Computed values

Task: estimate the r2SCAN meta-GGA result for B2 ruthenium aluminide in Pm-3m, no. 221.
Answer: electronic density of states near the Fermi level (within about 0.2 eV) 0.765 states/eV per atom, average Fermi velocity 5.762 10⁵ m/s, Voigt–Reuss–Hill shear modulus 118.5 GPa, VRH Young's modulus 302.2 GPa, second-order elastic constant C11 350.4 GPa and second-order elastic constant C12 160.9 GPa
Experimentally, RuAl (Pm-3m) has a shear modulus of 106 GPa (polycrystal, experimental column of Table 8) and a Young's modulus of 267 GPa.

Q: What does TPSS give for CaPt2 in Fd-3m, no. 227 (keeping the CaAl2 lattice)?
A: The electronic density of states near the Fermi level (within about 0.2 eV) is 0.729 states/eV per atom.

Task: estimate the HSE06@PBE result for scheelite-type strontium molybdate.
Answer: calculated smallest valence-to-conduction band gap at the same k-point 5.523 eV

Task: estimate the GGA-PBEsol result for SrCd2Sb2 in P-3m1.
Answer: V/N 29.7 Å^3/atom
Experiment gives it a volume of 30.04 Å³/atom (diffraction).

Task: estimate the DFT-LDA result for rutile vanadium dioxide in P4_2/mnm, no. 136 (pressure: 10 GPa).
Answer: V/N 9.0 Å^3/atom
Experimentally, VO2 (P42/mnm) at ambient pressure has a volume of 9.77 Å³/atom (diffraction).

Task: estimate the GGA-PBE result for HfMn6Ge6 in P6/mmm, no. 191.
Answer: magnetization M 0.87 μB/atom

Task: estimate the r2SCAN meta-GGA result for breithauptite (nickel antimonide) (-1% axial strain in the [0001] direction).
Answer: electronic density of states near the Fermi level (within about 0.2 eV) 0.465 states/eV per atom, average Fermi velocity 6.457 10⁵ m/s, strain energy per atom 0.977 meV atom⁻¹ and σ (uniaxial, tension positive) -1.496 GPa

Task: estimate the MACE-MPA-0 (machine-learned potential) result for ordered PbZnS0.75Te1.25 in P3m1, no. 156 (remark: without LO-TO splitting).
Answer: top zone-centre optical mode 255 1/cm

Task: estimate the rev-vdW-DF2 result for CuGeO2 in P4/nmm.
Answer: V/N 13.4 Å^3/atom

Task: estimate the GGA-PBEsol result for cubic BAs in F-43m (+2.25% shear strain between [110] and [001]) (remark: doubtful).
Answer: electron effective mass m* 0.30 m0

Q: What does GGA-PBE give for chalcopyrite silver aluminum selenide ((100) plane strained biaxially by -4.5%, remaining dimensions unchanged) (remark: without LO-TO splitting)?
A: The top zone-centre optical mode is 382 1/cm.

Task: estimate the GGA-PBE result for YPb2TaO6 in P4/mmm, no. 123 (pressure: 4 GPa).
Answer: V/N 14.6 Å^3/atom

Q: What does rVV10 give for ordered Mg0.5Cd0.5PbO2 in I4mm, no. 107 (remark: doubtful: the gap is so narrow that the bands may be inverted)?
A: The directionally averaged hole effective mass (harmonic mean) is 1.146 m0.

Task: estimate the GGA-PBEsol result for Ni2AuSn in Cmcm, no. 63 (biaxially strained by +2.4% in the (001) plane).
Answer: V/N 14.6 Å^3/atom

Q: What does GGA-PBEsol give for rock-salt BaSe in Fm-3m?
A: The V/N is 35.6 Å^3/atom.
In experiments on it, the volume is 35.94 Å³/atom (diffraction).

Q: What does rev-vdW-DF2 give for Sn2Si4C3Ge3 in P3m1 (+3.6% biaxial strain in the (0001) plane) (remark: doubtful)?
A: The shortest Ge–neighbor distance in the first coordination shell is 2.301 Å.

Q: What does r2SCAN meta-GGA give for B2 HfRu in Pm-3m?
A: The electronic density of states near the Fermi level (within about 0.2 eV) is 0.175 states/eV per atom and the average Fermi velocity is 6.980 10⁵ m/s.

Task: estimate the GGA-PBEsol result for Ba2SrHf3O9 in P4/mmm, no. 123.
Answer: density ρ 8.156 g cm⁻³, ⟨dNN⟩ 2.231 Å, cell parameter a 4.135 Å, lattice constant c 12.40 Å and average distance from the Hf site to its 6 nearest neighbors 2.068 Å

Q: What does PBE0@PBE give for a 2D slab of AlBAs2?
A: The ionization energy is 5.79 eV.

Task: estimate the optB86b-vdW result for AgMg2GaSe4 in Pmn2_1, no. 31 (biaxially strained by +3.6% in the (010) plane).
Answer: directionally averaged hole effective mass (harmonic mean) 0.427 m0

Q: What does GGA-PBE give for lithium antimonide (Li3Sb) in Fm-3m, no. 225?
A: The calculated bandgap energy is 0.71 eV.
Experimentally, Li3Sb (Fm-3m) has a band gap of 1.25 eV (β).

Q: What does PET-OMat-S (machine-learned potential) give for B2 MnNi in Pm-3m, no. 221 (biaxially strained by +2.4% in the (110) plane) (remark: not the ground state)?
A: The V/N is 12.7 Å^3/atom.
When unstrained MnNi (Pm-3m) is measured, the volume is 13.23 Å³/atom (diffraction).

Q: What does PW91 give for Zr3Al3C5 in P6_3/mmc, no. 194?
A: The electronic density of states near the Fermi level (within about 0.4 eV) is 0.094 states/eV per atom.

Q: What does r2SCAN+D3(BJ) give for Al8N5P3 in P3m1, no. 156?
A: The electronic density of states near the Fermi level (within about 0.4 eV) is 0.235 states/eV per atom.

Q: What does rev-vdW-DF2 give for ZnSnN2 in P3m1 (on the lattice of MnSnN2)?
A: The calculated bandgap energy is 0.00 eV.

Q: What does optB88-vdW give for In3NAs2 in P3m1, no. 156?
A: The V/N is 25.1 Å^3/atom.

Task: estimate the GGA-PBE result for AlB2-type zirconium diboride (under uniaxial strain of +3.6% in the [11-20] direction, other dimensions fixed) (remark: without LO-TO splitting).
Answer: top zone-centre optical mode 751 1/cm

Q: What does SevenNet-0 (machine-learned potential) give for ordered Cd0.25Hg0.25Zn0.5S in P3m1, no. 156?
A: The Voigt–Reuss–Hill shear modulus is 19.73 GPa, the VRH Young's modulus is 52.97 GPa, the second-order elastic constant C11 is 81.07 GPa, the second-order elastic constant C12 is 44.94 GPa, the second-order elastic constant C13 is 37.74 GPa and the second-order elastic constant C33 is 103.2 GPa.

Task: estimate the GGA-PBE result for Ca2MgPbGe2 in P-4m2, no. 115 (P-4m2 ordering, 33% unlike pairs).
Answer: V/N 28.9 Å^3/atom

Q: What does GGA-PBEsol give for β-InGaO3?
A: The V/N is 11.8 Å^3/atom.
Measurements on InGaO3 (P63/mmc) find a volume of 11.42 Å³/atom (diffraction).

Task: estimate the GW (G₀W₀@PBE) result for zinc-blende GaP in F-43m.
Answer: calculated bandgap energy 2.18 eV
Experiment gives GaP (F-43m) a band gap of 2.35 eV.

Task: estimate the GGA-PBE result for LaNiAl in P-62m.
Answer: E_form -0.52 eV/atom